First-principles data

rhombohedral Sc4PtZnAlGa [No. 160] by DFT (PBEsol) → cell volume per atom 18.1 A^3/atom
orthorhombic In2Al2NP3 [No. 25] by GFN1-xTB (tight binding) → cell volume per atom 21.1 A^3/atom
Mn5ZnGa4 [P4/mmm], +0.8% biaxial strain in the (001) plane by DFT (PBEsol) → cell volume per atom 12.8 A^3/atom
tetragonal CrN [No. 139], -3% uniaxial strain along [100] by MACE-MPA-0 (machine-learned potential) → cell volume per atom 8.6 A^3/atom; vs measured: unstrained CrN (Fm-3m): volume = 8.92 Å³/atom (diffraction)